Computed values

hybrid DFT (HSE06) run on monoclinic ScAlO₃ (scandium aluminate) (space group C2/c, No. 15) finished: calculated direct band gap = 5.797 eV
DFT (PBEsol) run on Zn5S2Se2Te (space group I-4m2), +2% uniaxial strain along [001] finished: calculated direct band gap = 1.003 eV
DFT (PBE) run on monoclinic SnGeSi₂O₈ (space group Pm, No. 6) finished: calculated direct band gap = 1.696 eV
DFT (PBE) run on tetragonal InGaY₂N₄ (space group P4̄2m, No. 111) finished: calculated direct band gap = 0.464 eV
HSE06@PBE run on CdZnSn4O10 (space group Amm2) finished: calculated direct band gap = 2.575 eV
r²SCAN+rVV10 run on rhombohedral Ge₂BiSbTe₅ (space group R3m, No. 160), under biaxial strain of -1.5% in the (0001) plane, other dimensions fixed (remark: doubtful: the gap is so narrow that the bands may be crossed or inverted) finished: calculated direct band gap = 0.248 eV
DFT (PBEsol) run on orthorhombic YAlO₃ (yttrium orthoaluminate) (space group Imma, No. 74), uniaxial [001] strain of +1.5% finished: calculated direct band gap = 4.220 eV
DFT (r2SCAN) run on Si3N4 (space group P63/m), at 15 GPa, started as P63 finished: calculated direct band gap = 5.400 eV [measured: Si3N4 (Fd-3m) at ambient pressure: band gap = 4.85 eV (powder, soft X-ray emission and absorption)]
GLLB-SC run on tetragonal ordered PbSe₀.₅Te₀.₅ (space group P4mm, No. 99) finished: calculated direct band gap = 1.001 eV [measured: PbSe0.5Te0.5 (alloy, Fm-3m): band gap = 0.3 eV (300 K, optical gap)]
LDA+U run on monoclinic HfSn₂SiO₈ (space group C2/m, No. 12) finished: calculated direct band gap = 2.400 eV
r²SCAN+rVV10 run on orthorhombic HCoO₂ (space group Pnnm, No. 58) finished: calculated direct band gap = 1.608 eV
HSE03 run on monoclinic ZrCl₄ (zirconium(IV) chloride) (space group P2/c, No. 13) finished: calculated direct band gap = 4.614 eV
HSE06@PBE run on As₂Te₃ (arsenic tritelluride), sheet, in-plane strain: +2.4%, biaxial finished: calculated direct band gap = 1.001 eV
DFT (PBE) run on trigonal ordered In₀.₆₂₅Al₀.₃₇₅N (space group P3m1, No. 156), (0001) plane strained biaxially by +0.8% finished: calculated direct band gap = 0.371 eV
DFT (PBE) run on tetragonal Ba₃HfSn₂O₉ (space group P4/mmm, No. 123), (001) plane strained biaxially by -2% finished: calculated direct band gap = 1.745 eV
DFT (PBEsol) run on hexagonal Hf₃Sn₃N₈ (space group P6̄, No. 174), under 10 GPa finished: calculated direct band gap = 0.947 eV
DFT (PBE) run on AgLiTa2O6 (space group Cmmm), at 4 GPa finished: calculated direct band gap = 1.541 eV
revTPSS run on Mg2HfGeO6 (space group R3), +2.25% biaxial strain in the (0001) plane finished: calculated direct band gap = 3.436 eV
GW (G0W0@PBE) run on tetragonal SnO₂ (stannic oxide) (space group I4₁/amd, No. 141), in the TiO₂ lattice finished: calculated direct band gap = 6.396 eV [measured: unstrained SnO2 (P42/mnm): band gap = 3.5 eV (approximate)]
DFT (PBE) run on rhombohedral Zn₂SnGeO₆ (space group R3, No. 146), (0001) plane strained biaxially by +1.5% finished: calculated direct band gap = 1.090 eV
HSE06@PBE run on monoclinic MgCd₂ZnO₄ (space group Cm, No. 8), under 10 GPa finished: calculated direct band gap = 1.906 eV
WC run on tetragonal TiO₂ (titania) (space group P4₂/nmc, No. 137) finished: calculated direct band gap = 2.498 eV [measured: TiO2 (anatase, I41/amd): smallest direct gap = 3.98 eV (experiment quoted from earlier work)]
GW (G0W0@PBE) run on tetragonal CsGeBrI₂ (space group P4/mmm, No. 123) finished: calculated direct band gap = 0.710 eV
r²SCAN+D3(BJ) run on monoclinic ordered Hf₀.₂₅Ti₀.₇₅O₂ (space group Cm, No. 8) finished: calculated direct band gap = 3.033 eV
HSEsol run on orthorhombic ScNbN₂O (space group Cmmm, No. 65), +2% strain along [010], no Poisson relaxation finished: calculated direct band gap = 2.700 eV
LDA (VWN) run on rhombohedral ordered Sn₀.₇₅Ge₀.₂₅O₂ (space group R3̄, No. 148) finished: calculated direct band gap = 0.883 eV
GFN1-xTB (tight binding) run on SnSi4C5 (space group R3m) finished: calculated direct band gap = 2.589 eV
HSEsol run on rhombohedral cadmium titanium oxide finished: calculated direct band gap = 4.498 eV [measured: CdTiO3 (R-3): band gap = 4.0 eV (film, 151.04 nm, UV-Vis transmission)]
hybrid DFT (HSE06) run on In2GaAl2P5 (space group R3m) finished: calculated direct band gap = 1.995 eV
DFT (r2SCAN) run on La2YScO6 (space group Amm2), at 10 GPa finished: calculated direct band gap = 4.112 eV
DFT (PBE) run on orthorhombic NaLaHf₂O₆ (space group Amm2, No. 38), Amm2 symmetry before relaxation finished: calculated direct band gap = 3.993 eV
PBE0@PBE run on BiSbSe₃, sheet, in-plane strain: +4.8%, biaxial finished: calculated direct band gap = 1.584 eV